r2SCAN meta-GGA gives AgBi6O4(PO4)4 (P-1, triclinic) a NV (300 K) of 2.2e+20 cm⁻³, a spacing between the uppermost valence band and the next one of like spin of 0.20 eV and a depth of the opposite-spin valence-band top below the VBM of 0.24 eV.

r2SCAN+rVV10 predicts that Rb2BeCl4 (P21/m, monoclinic) has a Be–Cl nearest-neighbor distance of 2.02 Å and a Rb–Cl nearest-neighbor distance of 3.17 Å.

r2SCAN meta-GGA gives Hf4MnCuP2 (Pm, monoclinic) a local magnetic moment on Mn of 2.66 μ_B.

r2SCAN meta-GGA gives MgRh4Sn2 (R-3m) an interband contribution to ε2 at 0.5 eV of 29, an interband contribution to ε2 at 0.75 eV of 21, an interband contribution to ε2 at 1 eV of 19, an interband contribution to ε2 at 1.25 eV of 20, an interband contribution to ε2 at 1.5 eV of 20 and an interband contribution to ε2 at 2 eV of 15.

r2SCAN+rVV10 predicts that Rb2Li2SeS (P4mm) has a distance to the convex hull of 5 meV/atom, a cohesive energy (E_coh) of 3.18 eV/atom and a mass density of 3.34 g cm⁻³.

r2SCAN meta-GGA predicts that Ti2CoGa3 (P63/mmc, hexagonal) has a Co–Ga nearest-neighbor distance of 2.45 Å and a Ti–Ga nearest-neighbor distance of 2.84 Å.

r2SCAN meta-GGA gives Pd2Cu5Au (I4/mmm, tetragonal) an average volume per atom of 13.2 Å³/atom.

r2SCAN meta-GGA predicts that CsRb2IrH6 (Fm-3m, cubic) has an average volume per atom of 17.4 Å³/atom.

r2SCAN meta-GGA gives MgNbO3F (C2/m, monoclinic) a distance to the convex hull of 49 meV/atom, a cohesive energy (E_coh) of 6.08 eV/atom and a mass density of 3.87 g cm⁻³.

r2SCAN meta-GGA gives Sc2NiPtBi2 (Pm) an avg. Bader vol. (Sc) of 11.9 Å3, an avg. Bader vol. (Ni) of 18.2 Å3, an avg. Bader vol. (Pt) of 27.0 Å3 and an avg. Bader vol. (Bi) of 29.8 Å3.

r2SCAN meta-GGA predicts that SrAu3Ga4 (P4/mmm, tetragonal) has a Fermi-level DOS including spin-orbit effects of 0.34 per eV per atom.

r2SCAN meta-GGA predicts that Ba2MgO2Cl2 (I4/mmm, tetragonal) has an in-plane electron effective mass m*ab of 0.44 mₑ and an electron m* (∥ c) of 0.80 mₑ.

r2SCAN meta-GGA predicts that ScAgAl (P63/mmc, hexagonal) has a formation energy of -0.38 eV/atom.

r2SCAN+rVV10 predicts that Rb2KTlBr4 (P2/m) has a potassium electric field gradient (Vzz) of 0.29 ×10²¹ V/m², an asymmetry parameter η of the K EFG tensor of 0.11, an absolute value of eQV_zz/h at the potassium nucleus of 0.420 MHz, a highest K NQR frequency of 0.211 MHz, a thallium electric field gradient (Vzz) of 1.18 ×10²¹ V/m² and an asymmetry parameter η of the Tl EFG tensor of 0.71.

r2SCAN meta-GGA predicts that Sc2Ti2O7 (C2/m, monoclinic) has an absolute value of eQV_zz/h at the titanium nucleus of 6.40 MHz and a highest Ti NQR frequency of 1.37 MHz.

r2SCAN meta-GGA predicts that V6C5 (P3112, trigonal) has an avg. Bader vol. (V) of 8.7 Å3 and an avg. Bader vol. (C) of 10.9 Å3.

r2SCAN+U gives TlUCl5 (C2/c, monoclinic) a distance to the convex hull of 32 meV/atom and a mass density of 4.25 g cm⁻³.

r2SCAN meta-GGA gives BaCaSbF7 (P21/c) an absolute value of eQV_zz/h at the calcium nucleus of 2.26 MHz, a highest Ca NQR frequency of 0.455 MHz, an antimony electric field gradient (Vzz) of -26.4 ×10²¹ V/m², an asymmetry parameter η of the Sb EFG tensor of 0.25, an absolute value of eQV_zz/h at the antimony nucleus of 347 MHz and a highest Sb NQR frequency of 103 MHz.

r2SCAN+rVV10 predicts that Ba2Ag4GeSb3 (P-4m2, tetragonal) has a number of 4p electrons per germanium atom in filled states of 3.0, an occupied Ge 4p band center relative to the Fermi level of -2.57 eV, a number of 5s electrons per antimony atom in filled states of 1.7, an occupied Sb 5s band center relative to the Fermi level of -9.36 eV, a number of 5p electrons per antimony atom in filled states of 4.2 and an occupied Sb 5p band center relative to the Fermi level of -2.55 eV.

r2SCAN meta-GGA predicts that Fe7Ni5 (Cmmm) has a ρ × λ (worst axis) of 11.5 ×10⁻¹⁶ Ω m² and a spin polarisation of the current of 86 %.

r2SCAN shifted to the HSE06 gap predicts that InF2 (C2/m) has a long-wavelength index of refraction of 1.81, an electronic part of the relative permittivity (εel) of 3.27, a refractive index at a wavelength of 589 nm of 1.87, a long-wavelength Δn of 0.204, a birefringence Δn at 589 nm of 0.272 and a V-number of 17.

r2SCAN+rVV10 predicts that Ag3ReBr2Cl6 (C2/m, monoclinic) has an avg. Bader vol. (Ag) of 19.5 Å3, an avg. Bader vol. (Re) of 13.0 Å3, an avg. Bader vol. (Br) of 32.6 Å3 and an avg. Bader vol. (Cl) of 25.5 Å3.

r2SCAN meta-GGA gives DyRh4B4 (P42/nmc, tetragonal) an avg. Bader vol. (Dy) of 14.2 Å3, an avg. Bader vol. (Rh) of 14.7 Å3 and an avg. Bader vol. (B) of 7.8 Å3.

r2SCAN+U+rVV10 gives RbLiCoCl4 (P21/m, monoclinic) an average Rb Bader charge of 0.88 e, an average Li Bader charge of 0.91 e, an average Co Bader charge of 1.21 e and an average Cl Bader charge of -0.75 e.

r2SCAN meta-GGA predicts that Zr3BS2 (C2/m, monoclinic) has an interband contribution to ε2 at 3 eV of 11 and an interband contribution to ε2 at 5 eV of 9.0.

r2SCAN+U+rVV10 shifted to the HSE06 gap predicts that CrI3 (C2/m) has a 589 nm index of refraction with vibration direction nearly normal to (001) of 3.06, an index of refraction at 589 nm along a principal axis tilted 3° from a of 3.44 and an index of refraction along b at a wavelength of 589 nm of 3.54.

r2SCAN meta-GGA gives BaTeS2O8 (C2/m, monoclinic) a barium electric field gradient (Vzz) of -10.2 ×10²¹ V/m², an asymmetry parameter η of the Ba EFG tensor of 0.84, an absolute value of eQV_zz/h at the barium nucleus of 58.1 MHz, a highest Ba NQR frequency of 32.2 MHz, a tellurium electric field gradient (Vzz) of -202 ×10²¹ V/m² and an asymmetry parameter η of the Te EFG tensor of 0.03.

r2SCAN meta-GGA predicts that Li5Ca7Sn11 (Cmcm, orthorhombic) has a DOS at the Fermi level of 0.29 per eV per atom.

r2SCAN meta-GGA gives ordered Hg0.5Zn0.5S2C2N2 (I-4, tetragonal) an average volume per atom of 20.3 Å³/atom. When it is measured, the volume is 19.51 Å³/atom (293 K, diffraction).

r2SCAN meta-GGA gives La2Cu4GaSi3 (P-4m2, tetragonal) a DOS at the Fermi level of 0.35 per eV per atom.

r2SCAN+rVV10 predicts that Ca2FeRuB2 (P-4m2, tetragonal) has an unscreened Drude plasma energy of 2.60 eV, a lowest bare plasma energy over all polarisations of 0.94 eV, a position of the lowest plasmon resonance of 11.51 eV, a plasmonic FOM (−Re ε/Im ε) at 633 nm of 0.24, a solar absorptance αs (opaque) of 51 % and a visible light transmittance of a 10 nm film of 48 %.

r2SCAN+rVV10 predicts that NaLi2AsI6 (R3) has a distance to the convex hull of 40 meV/atom, a cohesive energy (E_coh) of 2.50 eV/atom, a mass density of 4.46 g cm⁻³ and a ΔHf (incl. SOC) of -0.867 eV/atom.